{"formula": "monoclinic NbTe₂", "case": "(100)-plane biaxial strain: -1.5%, cell clamped out of plane", "xc": "r²SCAN", "density of states within about 0.2 eV of the Fermi energy [states/eV per atom]": 0.401}
{"formula": "delta-AuSn", "sg": "P6₃/mmc, no. 194", "xc": "GGA-PBEsol", "density of states within about 0.2 eV of the Fermi energy [states/eV per atom]": 0.328, "Fermi-surface average of v_F [10⁵ m/s]": 11.54}
{"formula": "TiMnFe₄", "sg": "F4̄3m, no. 216", "case": "[001], [110] shear strain component = +1.12%", "xc": "AM05", "density of states within about 0.2 eV of the Fermi energy [states/eV per atom]": 0.860, "near-E_F spin polarization [%]": 17.73, "maximum local spin moment [Bohr magnetons]": 3.176}
{"formula": "Co2B", "sg": "I4/mcm", "xc": "optB86b-vdW", "density of states within about 0.2 eV of the Fermi energy [states/eV per atom]": 1.067, "near-E_F spin polarization [%]": -49.38, "maximum local spin moment [Bohr magnetons]": 0.882, "lab value": "ordered moment 0.8 μB (tetragonal CuAl2-type, for Co)"}
{"formula": "CaMgHg₂Al₂", "sg": "P3̄m1, no. 164", "xc": "HSE", "density of states within about 0.2 eV of the Fermi energy [states/eV per atom]": 0.261}
{"formula": "Cr₃Te₂Se₂", "sg": "C2/m, no. 12", "xc": "r²SCAN+rVV10", "density of states within about 0.2 eV of the Fermi energy [states/eV per atom]": 0.353, "near-E_F spin polarization [%]": 99.72, "maximum local spin moment [Bohr magnetons]": 3.616}
{"formula": "Rh7Sn3", "sg": "C2/m", "case": "at 3 GPa", "xc": "r²SCAN", "density of states within about 0.2 eV of the Fermi energy [states/eV per atom]": 0.576}
{"formula": "L12 PdCu3", "sg": "Pm-3m", "case": "-2% uniaxial strain along [111]", "xc": "r²SCAN", "density of states within about 0.2 eV of the Fermi energy [states/eV per atom]": 0.339, "Fermi-surface average of v_F [10⁵ m/s]": 7.463, "strain energy per atom [meV atom⁻¹]": 3.152, "uniaxial stress σ (positive in tension) [GPa]": -4.240}